Simulation summary

tetragonal Rb₂TeCl₂Br₄ (I4/m); r2SCAN meta-GGA (remark: without LO-TO splitting); top optical phonon: 260 cm⁻¹
B1 CaO, under +5.4% shear between [110] and [001]; PBEsol+D3(BJ); energy relative to the unstrained cell: 9.424 meV/atom; shear stress: 4.288 GPa
Fe3ZnC (Pm-3m); WC; calculated band gap: 0.00 eV
tetragonal LaY₄Ag (P4/mmm); DFT (PBEsol); volume: 29.0 Å³ per atom
tetragonal Rb₂AsOF₅ (I4mm); r2SCAN meta-GGA; static permittivity: 4.9
orthorhombic CoB (Pnma), ε_biax = +3% in the (010) plane; r²SCAN+rVV10; density of states within about 0.2 eV of the Fermi level: 0.315 states/eV per atom; energy relative to the unstrained cell: 21.03 meV/atom; mean in-plane stress, positive in tension: 14.07 GPa
FrKCl2 (R-3m); r²SCAN+D3(BJ) (remark: without LO-TO splitting); top optical phonon: 150 cm⁻¹
tetragonal Pb₂Cl₅F (I4mm); DFT (PBEsol) (remark: doubtful: the cell and its end members may not have kept one structure); energy of mixing from PbF3 and PbCl3 in the Fm-3m structure: -8.372 meV/atom
Mg4IrNiIn2 (P-6m2); MACE-MPA-0 (machine-learned potential); shear modulus (Hill average): 27.69 GPa; Young's modulus (Hill average): 73.09 GPa; elastic constant C11: 118.6 GPa; elastic constant C12: 80.97 GPa; elastic constant C13: 24.91 GPa; elastic constant C33: 118.7 GPa
orthorhombic TiAl (Cmcm); r2SCAN meta-GGA; density: 3.805 g/cm³; mean distance to the nearest neighbour: 2.649 Å; lattice constant a: 2.995 Å; lattice constant b: 10.43 Å; lattice constant c: 4.181 Å; mean distance from the Al site to its 9 nearest neighbours: 2.746 Å [expt.: TiAl (P4/mmm): density 3.9 g/cm³]
trigonal LuInAl₂O₆ (P3̄m1); DFT (PBEsol); static permittivity: 12.5
NaYSSe (R3m); LMBJ; calculated band gap: 2.82 eV
tetragonal ordered Mg₀.₄Cd₀.₆Se (I4̄m2), ε_biax = +0.5% in the (001) plane; r2SCAN meta-GGA (remark: without LO-TO splitting); top optical phonon: 313 cm⁻¹
CsCl-type ScZn; r2SCAN meta-GGA; volume: 18.5 Å³ per atom [expt.: volume 18.80 Å³/atom (diffraction)]
hexagonal Mo₂BP (P6₃/mmc), keeping the Ta₂BP lattice; DFT (PBEsol); density of states within about 0.2 eV of the Fermi level: 0.684 states/eV per atom
orthorhombic Be₂C₃ (Pnnm); PBEsol+D3(BJ); calculated band gap: 0.92 eV
tetragonal MgCdZn₂O₄ (I4̄m2), ε_biax = +2% in the (001) plane; r2SCAN meta-GGA; calculated band gap: 0.99 eV
monoclinic CdBiS₂I (C2/m); PET-OMat-S (machine-learned potential); lowest optical phonon at the zone centre (negative if imaginary): 19.46 cm⁻¹
trigonal MgAl₂SnO₆ (P3̄m1); r²SCAN+D3(BJ) (remark: without LO-TO splitting); top optical phonon: 986 cm⁻¹
rhombohedral VPbO₂ (R3̄m), under uniaxial strain of +2% in the [112̄0] direction; DFT (PBEsol) (remark: without LO-TO splitting); top optical phonon: 487 cm⁻¹
triclinic InBi₂AsTa₄O₁₆ (P1); N12; mean electron mass: 2.68 electron masses
rhombohedral Al₅N₂P₃ (R3m), under uniaxial strain of -0.8% in the [112̄0] direction; PET-OMAD-S (machine-learned potential); lowest optical phonon at the zone centre (negative if imaginary): 67.60 cm⁻¹
trigonal RbCdBiF₆ (P312); PET-MAD-S 1.6 (machine-learned potential); energy of formation: -2.62 eV per atom
orthorhombic As₂S₃ (Pmn2₁); HSE06+D3(BJ) (remark: without LO-TO splitting); top optical phonon: 407 cm⁻¹